NbTaN₂ (Imm2, no. 44) by optB88-vdW → density of states within about 0.2 eV of the Fermi energy 0.076 states/eV per atom
Ta₂NbTi₂C₅ (R3m, no. 160) by r2SCAN meta-GGA → density of states within about 0.2 eV of the Fermi energy 0.285 states/eV per atom
Al₇Cu (P6̄m2, no. 187) by rSCAN → density of states within about 0.2 eV of the Fermi energy 0.414 states/eV per atom
Sn₂ScTaBe₂ (P3̄m1, no. 164), P = 4 GPa by AM05 → density of states within about 0.2 eV of the Fermi energy 0.266 states/eV per atom
TiCaAsCl (Pmm2, no. 25) by revPBE → density of states within about 0.2 eV of the Fermi energy 0.523 states/eV per atom, ⟨v_F⟩ 2.571 10⁵ m/s, electron spin polarization in an energy window around E_F 86.43 %, maximum spin magnetic moment on a single atom 1.710 μ_B
MoNaO₂ (R3̄m, no. 166), +2.4% biaxial strain parallel to (0001), zero out-of-plane strain by DFT (PBE) → density of states within about 0.2 eV of the Fermi energy 0.323 states/eV per atom, ⟨v_F⟩ 5.699 10⁵ m/s, strain energy 14.21 meV per atom, direction-averaged in-plane stress σ_ip (positive for tension) 8.357 GPa
TaYLi (P6₃/mmc, no. 194) by LDA+U → density of states within about 0.2 eV of the Fermi energy 1.252 states/eV per atom
Sn₄C₃Ge (P3m1, no. 156), biaxially strained by -2.4% in the (112̄0) plane by rev-vdW-DF2 → density of states within about 0.2 eV of the Fermi energy 0.193 states/eV per atom, strain energy 11.38 meV per atom, direction-averaged in-plane stress σ_ip (positive for tension) -3.895 GPa
Al₄CuRu (P4/mmm, no. 123), biaxially strained by +0.75% in the (110) plane by SCAN → density of states within about 0.2 eV of the Fermi energy 0.330 states/eV per atom
In₅N₃As₂ (I4̄m2, no. 119) by DFT (PBEsol) → density of states within about 0.2 eV of the Fermi energy 0.146 states/eV per atom, polycrystalline shear modulus in the Voigt-Reuss-Hill approximation 26.95 GPa, E_VRH 73.20 GPa, stiffness matrix element C11 126.8 GPa, stiffness matrix element C12 63.17 GPa, stiffness matrix element C13 74.22 GPa
germanium carbide (GeC) (Pmma, no. 51) by rev-vdW-DF2 → density of states within about 0.2 eV of the Fermi energy 0.182 states/eV per atom
AgYSi (P6̄2m, no. 189) by PW91 (remark: doubtful) → density of states within about 0.2 eV of the Fermi energy 0.160 states/eV per atom
TiHf₂C₃ (P3̄m1, no. 164) by revPBE → density of states within about 0.2 eV of the Fermi energy 0.142 states/eV per atom
TlIn₃SbBi₃ (Amm2, no. 38), biaxially strained by +3% in the (001) plane by r2SCAN meta-GGA → density of states within about 0.2 eV of the Fermi energy 0.344 states/eV per atom, direction-averaged in-plane stress σ_ip (positive for tension) 1.294 GPa
Hf₂NO (R3̄m, no. 166) by DFT-LDA → density of states within about 0.2 eV of the Fermi energy 0.360 states/eV per atom, ⟨v_F⟩ 7.655 10⁵ m/s
Pd₆InBBi (P6̄, no. 174), keeping the Pd₆AlBBi lattice by LAK → density of states within about 0.2 eV of the Fermi energy 0.295 states/eV per atom
Al₂RhLi (Fm3̄m, no. 225) by MS2 → density of states within about 0.2 eV of the Fermi energy 0.367 states/eV per atom, ⟨v_F⟩ 8.266 10⁵ m/s
TiNbCu2 (Pmm2), on the lattice of TiVCu2 by DFT (PBE) → density of states within about 0.2 eV of the Fermi energy 0.663 states/eV per atom, ⟨v_F⟩ 4.213 10⁵ m/s
CoMnP (P-62m), +1.5% uniaxial strain along [1-100] by DFT (PBE) → density of states within about 0.2 eV of the Fermi energy 0.469 states/eV per atom, electron spin polarization in an energy window around E_F -46.62 %, maximum spin magnetic moment on a single atom 2.973 μ_B
NiFeTe₂ (P3̄m1, no. 164) by DFT-LDA → density of states within about 0.2 eV of the Fermi energy 0.976 states/eV per atom, ⟨v_F⟩ 2.916 10⁵ m/s
HgCdTe₂ (P6̄m2, no. 187), initial space group Amm2 by PBE+D3(BJ) (remark: doubtful) → density of states within about 0.2 eV of the Fermi energy 0.269 states/eV per atom
Ti₃HfSi₄ (Pmmm, no. 47) by DFT (PBE) → density of states within about 0.2 eV of the Fermi energy 0.538 states/eV per atom
CrAsO4 (I-4), on the lattice of AlAsO4 by optB86b-vdW+U → density of states within about 0.2 eV of the Fermi energy 0.684 states/eV per atom, electron spin polarization in an energy window around E_F 100 %, maximum spin magnetic moment on a single atom 2.986 μ_B
FePt₃ (Cmmm, no. 65), biaxially strained by +1.5% in the (001) plane by LDA (VWN) → density of states within about 0.2 eV of the Fermi energy 1.050 states/eV per atom, electron spin polarization in an energy window around E_F -33.70 %, maximum spin magnetic moment on a single atom 3.092 μ_B; vs expt.: unstrained FePt3 (Cu3Au type, Pm-3m): ordered moment = 3.3 μB (for Fe, atomically ordered, neutron diffraction)
MAX-phase GaMo₂C, +2.4% biaxial strain parallel to (0001), zero out-of-plane strain by LDA (VWN) → density of states within about 0.2 eV of the Fermi energy 0.614 states/eV per atom
Pb₃AgAu (C2, no. 5), -1.5% strain applied along the [001] axis by r2SCAN meta-GGA → density of states within about 0.2 eV of the Fermi energy 0.413 states/eV per atom, strain energy 0.096 meV per atom, tension-positive uniaxial stress 0.065 GPa
Au₃Li (I4/mmm, no. 139), +2.25% biaxial strain parallel to (001), zero out-of-plane strain by DFT (PBEsol) → density of states within about 0.2 eV of the Fermi energy 0.266 states/eV per atom, ⟨v_F⟩ 10.06 10⁵ m/s
NiCoGe₂Si₂ (R3̄m, no. 166), [11̄00]–[0001] shear strain: +2.25% by PW91 → density of states within about 0.2 eV of the Fermi energy 0.254 states/eV per atom, strain energy 1.112 meV per atom, shear component of the stress tensor 1.070 GPa
NbTa₅N₃ (Cm, no. 8) by DFT-LDA → density of states within about 0.2 eV of the Fermi energy 0.354 states/eV per atom
MoPdTe₄ (P3̄m1, no. 164), keeping the PtMoTe₄ lattice by WC → density of states within about 0.2 eV of the Fermi energy 0.628 states/eV per atom
B2 iron monoaluminide, biaxially strained by +2% in the (110) plane by DFT (PBE) → density of states within about 0.2 eV of the Fermi energy 1.113 states/eV per atom, ⟨v_F⟩ 3.037 10⁵ m/s, electron spin polarization in an energy window around E_F -75.34 %, maximum spin magnetic moment on a single atom 0.749 μ_B; vs expt.: unstrained FeAl (Pm-3m): ordered moment = 0 μB (for Fe)
TaCaO₃ (Pm3̄m, no. 221), +1.5% strain applied along the [110] axis by DFT (PBE) → density of states within about 0.2 eV of the Fermi energy 0.227 states/eV per atom